## BaSb$_{2}$O$_{6}$(11-20) (space group P-31m), 10.8 Å film
DFT-PBEsol results
ionization energy: 7.01 eV

## Sn2S3Te (space group Imm2), (110) surface, 5.4 Å film
DFT-PBE results
ionization energy: 4.87 eV

## 3R-MoSSe (space group R3m), freestanding sheet, 1 layer
PBE+D3(BJ) results
remark: doubtful
ionization energy: 5.97 eV

## InN, (110) film, about 11 Å thick, with Sc for the outermost In
DFT-PBEsol results
ionization energy: 3.53 eV

## Hg$_{2}$ZnTe$_{3}$, slab model of the (010) surface, about 13 Å thick ({110} on the underlying cubic axes), with Se for the outermost Te
HSE06@PBE results
ionization energy: 5.36 eV

## InB3P2Sb2 (space group R3m), (11-20) surface, 3.7 Å film
DFT-r2SCAN results
ionization energy: 5.17 eV

## InGaAlAs$_{3}$(010) (space group Imm2), 4.1 Å film
WC results
ionization energy: 5.21 eV

## SnSiO$_{4}$(010) (space group Cmmm), 12.9 Å film
DFT-r2SCAN results
ionization energy: 7.56 eV

## HfSnO4 (space group Cmmm), (100) surface, 13.4 Å film
DFT-PBE results
ionization energy: 7.47 eV

## Si$_{3}$H, freestanding sheet, with Br for the outermost H
DFT-PBEsol results
ionization energy: 5.27 eV

## ZrSiC2 (space group R3m), (11-20) surface, 9.9 Å film
DFT-HSE06 results
ionization energy: 3.98 eV

## GaAlNAs(11-20) (space group P3m1), 5.4 Å film
DFT-PBE results
ionization energy: 5.10 eV

## MnP$_{2}$SnSe$_{6}$, freestanding sheet
DFT-r2SCAN results
ionization energy: 5.11 eV

## SnSe$_{2}$(001) (space group Fd-3m), 11.1 Å film
PBEsol+D3(BJ) results
ionization energy: 5.50 eV

## NaMgAs(101) (space group P4/nmm), 11.2 Å film
HSE06@PBE results
ionization energy: 5.21 eV

## In4Se3S (space group Cm), sheet, 2 layers
HSE06@PBE results
remark: doubtful
ionization energy: 6.04 eV

## AlGa5Te5Se, sheet
DFT-PBE results
ionization energy: 5.22 eV

## ilmenite-type MgSnO$_{3}$(11-20), 7.9 Å film
PBE+D3 results
ionization energy: 6.77 eV

## SnGeSeTe (space group Pmc21), sheet, 2 layers
rev-vdW-DF2 results
remark: doubtful
ionization energy: 4.42 eV

## zinc-blende GaAs (space group F-43m), (110) surface, 10.0 Å film
SCAN results
ionization energy: 5.10 eV
expt.: ionisation energy 5.56 eV ((110) face)

## tetragonal SiS$_{2}$(110), 7.6 Å film
DFT-HSE06 results
ionization energy: 7.51 eV

## wurtzite MgTe(11-20) (space group P6$_{3}$mc), 11.5 Å film
DFT-PBE results
ionization energy: 5.84 eV

## wurtzite MgSe(11-20) (space group P6$_{3}$mc), 4.2 Å film
optB88-vdW results
ionization energy: 6.53 eV

## GeSiN$_{2}$O(100) (space group P2$_{1}$), 19.2 Å film
HSE03 results
ionization energy: 7.59 eV

## AlSb(110) (space group F-43m), 17.5 Å film
optB86b-vdW results
ionization energy: 4.96 eV
expt.: ionisation energy 5.22 eV ((110) face)

## Cs$_{6}$O$_{2}$ICl(11-20) (space group P-6m2), 16.2 Å film
rev-vdW-DF2 results
ionization energy: 2.61 eV

## Ga$_{3}$AlN$_{4}$(11-20) (space group P3m1), 8.0 Å film
HSE06@PBE results
ionization energy: 6.61 eV

## In$_{2}$Si$_{2}$O$_{7}$(110) (space group C2/m), 15.4 Å film
HSE06@PBE results
ionization energy: 8.65 eV

## α-CdSO4, (100) surface plane, 9.8 Å thick layer
DFT (LDA) results
ionization energy: 7.90 eV

## In$_{2}$GaP$_{3}$(010) (space group Imm2), 18.2 Å film
WC results
ionization energy: 5.07 eV

## HfTiO$_{4}$(100) (space group Pmma), 7.8 Å film
DFT-PBE results
ionization energy: 6.77 eV

## GaAlN$_{2}$(11-20) (space group P3m1), 4.7 Å film
HSE06@PBE results
ionization energy: 6.33 eV